crystal & space group & case & observed & method & remark & result \\
\hline
YIrRh$_{2}$C & P4/mmm, no. 123 & - & - & r²SCAN & - & formation energy per atom -0.5 eV/atom \\
Be$_{2}$HgZnSe$_{4}$ & P3m1, no. 156 & - & - & B3PW91 & - & computed lowest direct band-gap energy E$_{dir}$ 1.793 eV \\
RbNbO3 & R3m & - & RbNbO3 (P-1): volume = 17.27 Å³/atom (diffraction) & SevenNet-l3i5 (machine-learned potential) & - & mean atomic volume 14 Å^3/atom \\
NbCo2Cu & P4/mmm & - & - & PBEsol+SOC & - & density of states within about 0.2 eV of the Fermi energy 0.214 states/eV per atom \\
NbW$_{3}$Ni$_{2}$Al$_{6}$ & R3m, no. 160 & - & - & GGA-PBEsol & - & speed of sound (longitudinal, polycrystalline) 6.389 km/s; S-wave velocity of the polycrystalline material 3.835 km/s; Debye temperature Θ$_{D}$ from the average sound velocity 526.6 K \\
AgMn2InTe4 & I-42m & +0.75% biaxial strain in the (001) plane & - & mBJ & - & magnetic moment per atom 0.0 μB per atom \\
A15 V$_{3}$Sn & Pm$\bar{3}$n, no. 223 & - & - & TM & - & density of states within about 0.4 eV of the Fermi energy 1.337 states/eV per atom \\
Ga4TeSeS2 & Cm & - & - & SCAN+rVV10 & - & hole conductivity effective mass (directional harmonic mean) 0.340 m_e; mixing energy relative to Ga$_{2}$SeS and Ga$_{2}$TeS in the C2/m structure 8.574 meV/atom \\
Al4GaSb4As & Imm2 & - & - & r²SCAN & - & CBM effective mass 0.14 m_e \\
Sc$_{3}$NiGa$_{3}$Si$_{2}$ & P$\bar{6}$2m, no. 189 & - & - & r²SCAN & - & 300 K lattice-scattering resistivity in the basal plane 27.64 μΩ cm; phonon resistivity ρ$_{ph}$ parallel to c at room temperature 46.61 μΩ cm; electron-phonon mass enhancement parameter λ 0.332; electron MFP at room temperature 7.122 nm \\
AsSeCl & P3m1 & - & - & HSE06+D3 & without LO-TO splitting & highest optical phonon frequency at Γ 290 cm⁻¹ \\
TiIrAgGa & F-43m & - & - & HSE & doubtful: it includes the strain energy of another functional's geometry & formation energy per atom -0.4 eV/atom \\
W$_{2}$InGaO$_{8}$ & Imm2, no. 44 & - & - & r²SCAN & - & density of states within about 0.4 eV of the Fermi energy 0.442 states/eV per atom \\
CsAuO$_{2}$ & C2/m, no. 12 & - & - & r2SCAN+rVV10 & doubtful: it relaxed to a cell whose proportions differ from the given one's by over 8% & photon energy at which the absorption coefficient reaches 10 μm⁻¹ 3.154 eV; R at 589 nm 16.94 %; index of refraction n for 589 nm light 2.399; extinction coefficient k at 589 nm 0.012; index of refraction n for 193 nm light 2.118; extinction coefficient k at 193 nm 1.059 \\
B19 MoPt & - & +1% uniaxial deformation along [001] & - & GGA-PBEsol & - & lowest Γ-point phonon frequency excluding acoustic modes (imaginary reported as negative) 95.03 cm⁻¹ \\
In$_{4}$BSb$_{5}$ & Imm2, no. 44 & - & - & SCAN+rVV10 & - & density of states within about 0.2 eV of the Fermi energy 0.048 states/eV per atom \\
MgCuNi$_{2}$C & P4/mmm, no. 123 & - & - & GGA-PBEsol & - & lowest Γ-point phonon frequency excluding acoustic modes (imaginary reported as negative) 121.5 cm⁻¹ \\
MgCdZn2Te4 & P-42m & - & - & evGW@r2SCAN & - & computed VBM–CBM gap 2.6 eV \\
SiTeH2 & Cm & - & - & optB88-vdW & without LO-TO splitting & highest optical phonon frequency at Γ 4139 cm⁻¹ \\
tetragonal SrRuO$_{3}$ & I4/mcm, no. 140 & +0.5% (110) biaxial strain & unstrained SrRuO3 (Pnma): saturation moment per atom = 0.32 μB & HSE & - & magnetic moment per atom 0.4 μB per atom \\
CaAu2AlS4 & I-42m & - & - & r²SCAN & - & density 5.937 g cm⁻³; mean nearest-neighbour distance 2.407 Å; lattice parameter along the a axis 6.818 Å; c-axis lattice parameter 7.090 Å; average nearest-neighbor distance at the 4-coordinate Au site 2.516 Å \\
ordered ZnS$_{0.5}$Se$_{0.5}$ & P$\bar{4}$m2, no. 115 & +0.8% (001) biaxial strain & - & r²SCAN & - & ε(0) 9 \\
AgSnSb & F$\bar{4}$3m, no. 216 & - & - & r²SCAN & - & Hill shear modulus 5.63 GPa; polycrystalline Young's modulus (Hill) 16.41 GPa; C11 90.61 GPa; C12 49.02 GPa; C44 1.34 GPa; polycrystalline Poisson's ratio ν (Hill average) 0.457 \\
V$_{2}$CGe & P6$_{3}$/mmc, no. 194 & - & - & DFT-LDA & - & mean atomic volume 11 Å^3/atom \\
wurtzite CdSe & P63mc & +0.5% biaxial strain in the (10-10) plane & unstrained CdSe (P63mc): band gap = 1.8 eV (295 K) & HSE & - & computed lowest direct band-gap energy E$_{dir}$ 1.538 eV \\
Tl3VSe2S2 & Fmm2 & - & - & r2SCAN+SOC & - & formation energy per atom -0.7 eV/atom \\
TaNb$_{2}$Mo$_{2}$Rh & I4mm, no. 107 & 8 GPa & - & r²SCAN & - & density of states within about 0.4 eV of the Fermi energy 0.625 states/eV per atom \\
ordered GaP$_{0.2}$As$_{0.8}$ & I$\bar{4}$, no. 82 & - & - & HSE & - & lattice parameter along the a axis 8.914 Å; c-axis lattice parameter 5.638 Å; density 5.036 g cm⁻³; mean nearest-neighbour distance 2.417 Å \\
Cs$_{4}$AuBr$_{3}$ & Cmmm, no. 65 & - & - & GGA-PBEsol & - & lowest Γ-point phonon frequency excluding acoustic modes (imaginary reported as negative) 20.41 cm⁻¹; ⟨ε$_{∞}$⟩ 2.919; mean long-wavelength refractive index 1.708 \\
ordered Mo$_{2}$Si$_{0.5}$Ge$_{0.5}$ & I422, no. 97 & - & - & RPA@r2SCAN & - & mixing energy relative to Mo$_{2}$Si and Mo$_{2}$Ge in the I4/mcm structure 8.232 meV/atom \\
ordered Cd$_{0.5}$Zn$_{0.5}$Se & R3m, no. 160 & +1% (0001) biaxial strain & - & HSE & - & mean atomic volume 26 Å^3/atom \\
ZnIn6SiN8 & P-42m & - & - & r2SCAN+D3(BJ)-ATM & doubtful: the gap is so narrow that the bands may be inverted & hole conductivity effective mass (directional harmonic mean) 0.126 m_e \\